Simulation summary

Task: estimate the PBEsol+D3 result for chalcopyrite zinc silicon diarsenide (at 1.5 GPa).
Answer: V/N 20.5 Å³/atom

Q: What does rVV10 give for TeSe$_{2}$ (space group C2/m) (+2% uniaxial strain along [001])?
A: The V/N is 28.6 Å³/atom.

Q: What does DFT-LDA give for ditungsten nitride (space group P6$_{3}$/mmc) (+4.5% biaxial strain in the (10-10) plane)?
A: The V/N is 12.3 Å³/atom.

Task: estimate the PET-OMat-S+D3(BJ) (machine-learned potential) result for α-quartz silicon(IV) oxide (+1% uniaxial strain along [0001]).
Answer: V/N 12.7 Å³/atom
Experiment gives unstrained SiO2 (P3121) a volume of 12.56 Å³/atom (diffraction).